{"formula": "MoWS4", "sg": "P-6m2", "case": "-2% biaxial strain in the (0001) plane", "xc": "PET-MAD-S 1.6+D3(BJ) (machine-learned potential)", "energy relative to the unstrained structure [meV/atom]": 14.31, "average in-plane stress (σxx + σyy)/2 (tensile > 0) [GPa]": -6.391}
{"formula": "Cd4SSe2Te", "sg": "P3m1", "case": "-1% biaxial strain in the (0001) plane", "xc": "r²SCAN", "volume [Å3/atom]": 29.2}
{"formula": "vanadium monoboride", "sg": "Fm-3m", "xc": "LDA", "remark": "without LO-TO splitting", "highest-frequency Γ mode without LO–TO splitting [1/cm]": 663}
{"formula": "HfZr2NbO8", "sg": "Pmm2", "xc": "AM05", "remark": "doubtful: it includes the strain energy of another functional's geometry", "formation energy [eV atom⁻¹]": -3.12}
{"formula": "TiMo", "sg": "Cmmm", "case": "uniaxially strained by +0.5% along [010]", "xc": "GGA-PBE", "softest optical mode frequency at q = 0 (negative if unstable) [1/cm]": 165.8}
{"formula": "Sr2ZrSnO6", "sg": "Fm-3m", "case": "same cell size and shape as Ba2ZrSnO6", "xc": "MACE-MPA-0 (machine-learned potential)", "speed of sound (longitudinal, polycrystalline) [km s⁻¹]": 6.398, "shear sound speed (polycrystalline) [km s⁻¹]": 3.758, "ΘD (elastic) [K]": 502.9}
{"formula": "Pd3Ni3GeSi2", "sg": "P-6", "xc": "LDA", "remark": "doubtful: it includes the strain energy of another functional's geometry", "formation energy [eV atom⁻¹]": -0.64}
{"formula": "disilicon dinitride oxide", "sg": "Cmc21", "case": "uniaxially strained by -2.4% along [010]", "xc": "PBE+D3(BJ)", "calculated band-gap energy [eV]": 4.99}
{"formula": "In4S3Te3", "sg": "P2/m", "xc": "PBE+D3(BJ)", "bulk modulus B [GPa]": 35}
{"formula": "caesium hexafluorotitanate", "sg": "P-3m1", "case": "same cell size and shape as Tl2TiF6", "xc": "PET-MAD-S 1.6 (machine-learned potential)", "bulk modulus B [GPa]": 58}
{"formula": "KTiOSe", "sg": "Pmm2", "case": "+1.5% biaxial (100) strain at constant perpendicular cell length", "xc": "GGA-PBE", "magnetic moment per atom [μ_B/atom]": 0.25}
{"formula": "rock-salt titanium mononitride", "sg": "Fm-3m", "case": "uniaxially strained by -2.4% along [111]", "xc": "GGA-PBE", "remark": "without LO-TO splitting", "highest-frequency Γ mode without LO–TO splitting [1/cm]": 524}
{"formula": "vanadium(IV) oxide(R)", "case": "ε = -3.6% along [001], all other strain components zero", "xc": "GGA-PBE", "D(E) averaged from about 0.2 eV below to about 0.2 eV above EF [states/eV per atom]": 0.512, "spin polarization around the Fermi energy [%]": 73.18, "highest spin magnetic moment among all atomic sites [μ_B]": 0.979, "energy relative to the unstrained structure [meV/atom]": 19.26, "uniaxial stress (tension positive) [GPa]": -16.43}
{"formula": "rock-salt nickel monoxide", "case": "ε_biax = +1.6% in the (110) plane", "xc": "GGA-PBE", "remark": "not the ground state", "D(E) averaged from about 0.2 eV below to about 0.2 eV above EF [states/eV per atom]": 0.506, "average Fermi velocity [10⁵ m/s]": 2.766, "spin polarization around the Fermi energy [%]": 9.09, "highest spin magnetic moment among all atomic sites [μ_B]": 1.492, "measured": "unstrained NiO (rock salt, Fm-3m): ordered moment 2 μB (for Ni)"}
{"formula": "half-Heusler HfNiSi", "xc": "GGA-PBEsol", "softest optical mode frequency at q = 0 (negative if unstable) [1/cm]": 247.5}
{"formula": "PbSi5N8", "sg": "Pm", "xc": "AM05", "remark": "doubtful: it includes the strain energy of another functional's geometry", "formation energy [eV atom⁻¹]": -0.73}
{"formula": "Ga2Ge4O11", "sg": "P-1", "case": "same cell size and shape as In2Ge4O11", "xc": "r2SCAN+rVV10", "hole effective mass (harmonic mean over directions) [m_0]": 3.900}
{"formula": "MoReTe4", "sg": "P-6m2", "xc": "rev-vdW-DF2", "mass per unit volume [g/cm³]": 8.606, "average nearest-neighbor distance [Å]": 2.719, "unit cell dimension a [Å]": 3.587, "unit cell dimension c [Å]": 13.72, "⟨d⟩ from the Te site to its 3 NNs [Å]": 2.719}
{"formula": "MgPb2S3", "sg": "Pmn21", "xc": "LDA", "formation energy [eV atom⁻¹]": -0.96}
{"formula": "ordered WS1.75Se0.25", "sg": "P3m1", "case": "ε_biax = +1% in the (0001) plane", "xc": "GFN1-xTB (tight binding)", "CBM effective mass [m_0]": 0.57}
{"formula": "SnC2O6", "sg": "C2", "xc": "GGA-PBEsol", "remark": "without LO-TO splitting", "highest-frequency Γ mode without LO–TO splitting [1/cm]": 1125}
{"formula": "Sn3Ge4C", "sg": "P3m1", "case": "-2.25% biaxial (10-10) strain at constant perpendicular cell length", "xc": "revPBE", "remark": "doubtful", "D(E) averaged from about 0.2 eV below to about 0.2 eV above EF [states/eV per atom]": 0.111}
{"formula": "W3GeSi5", "sg": "Cm", "case": "-1% biaxial strain in the (010) plane", "xc": "GGA-PBEsol", "energy relative to the unstrained structure [meV/atom]": 5.100, "average in-plane stress (σxx + σyy)/2 (tensile > 0) [GPa]": -6.080}
{"formula": "Pb2LaNbO6", "sg": "C2/m", "case": "-0.5% biaxial strain in the (010) plane", "xc": "GGA-PBE", "remark": "doubtful", "hole effective mass (harmonic mean over directions) [m_0]": 0.882}
{"formula": "CaCo2O4", "sg": "Cmcm", "case": "ε_biax = -2.25% in the (001) plane", "xc": "LDA", "average in-plane stress (σxx + σyy)/2 (tensile > 0) [GPa]": -8.559}
{"formula": "quartz (silicon dioxide)", "sg": "P3221", "xc": "LDA", "direction-averaged optical dielectric constant": 2.455, "measured": "electronic permittivity 2.4 (α-quartz)"}
{"formula": "Cu3PBi", "sg": "Pmm2", "xc": "PET-OMat-S (machine-learned potential)", "formation energy [eV atom⁻¹]": 0.13}
{"formula": "HfNb", "sg": "P21/m", "xc": "vdW-DF", "remark": "without LO-TO splitting", "highest-frequency Γ mode without LO–TO splitting [1/cm]": 177}
{"formula": "Cd3S2Se", "sg": "P3m1", "case": "ε_biax = +1.5% in the (0001) plane", "xc": "GGA-PBE", "volume [Å3/atom]": 27.5}
{"formula": "ordered FeS0.5Se0.5", "sg": "P21/m", "case": "uniaxially strained by -2% along [100]", "xc": "GGA-PBE", "highest spin magnetic moment among all atomic sites [μ_B]": 2.644, "energy relative to the unstrained structure [meV/atom]": 1.434, "uniaxial stress (tension positive) [GPa]": -1.514}
{"formula": "FeNiB2", "sg": "Amm2", "xc": "AM05", "magnetic moment per atom [μ_B/atom]": 0.20}
{"formula": "D022-TiGa3", "case": "ε_biax = +0.8% in the (100) plane", "xc": "GGA-PBEsol", "volume [Å3/atom]": 15.3, "measured": "unstrained TiGa3 (I4/mmm): volume 15.67 Å³/atom (diffraction)"}